Computed values

According to PBEsol, CsMn2P2 in I4/mmm has a density of states within about 0.2 eV of the Fermi level of 0.669 states/eV per atom, a spin polarisation near the Fermi level of -65.19 % and a largest spin moment on one atom of 1.792 μB. Experimentally, CsMn2P2 (I4/mmm) has an ordered moment of 2.94 μB (for Mn, at 3.5 K, by neutron diffraction, on a powder).
According to r2SCAN+SOC, the (010) surface of ThReB4 in Cmmm (4.8 Å film) has a density of states within about 0.2 eV of the Fermi level of 0.681 states/eV per atom.